Simulation summary

Crystal & Symmetry & System & measured & Functional & Result \\
\hline
Ba$_{3}$Ti$_{2}$SnO$_{9}$ & #123 & - & - & MACE-MPA-0 (machine-learned potential) & average volume per atom 13.6 Å³/atom \\
KCu$_{3}$O$_{2}$ & #166 & - & - & DFT-PBEsol & K$_{0}$ 60 GPa \\
Mo$_{3}$Pd & #221 & - & - & EAM (force field) & minimum optical phonon frequency ω$_{min}$ at the Γ point (imaginary modes negative) 125.2 cm⁻¹ \\
GeSi$_{2}$O$_{6}$ & #5 & biaxial ε$_{∥}$ = -4.5%, (001) plane & - & CHGNet 0.3.0 (machine-learned potential) & strain-induced change in total energy 10.90 meV per atom; mean in-plane normal stress in the tension-positive convention -2.897 GPa \\
M'-LuTaO4 & P2/c & +1% uniaxial strain along [010] & - & DFT-PBEsol & CBM effective mass 1.92 m_e \\
TaMo2ReS8 & Pmm2 & - & - & PET-MAD-S 1.6+D3(BJ) (machine-learned potential) & K$_{0}$ 58 GPa \\
K$_{2}$Zn$_{6}$O$_{7}$ & #136 & biaxial ε$_{∥}$ = -0.75%, (100) plane & unstrained K2Zn6O7 (P42nm): volume = 13.20 Å³/atom (diffraction) & SevenNet-l3i5 (machine-learned potential) & average volume per atom 13.6 Å³/atom \\
TiGe & F-43m & on the lattice of SnGe & - & DFT-PBEsol & theoretical bandgap 0.32 eV \\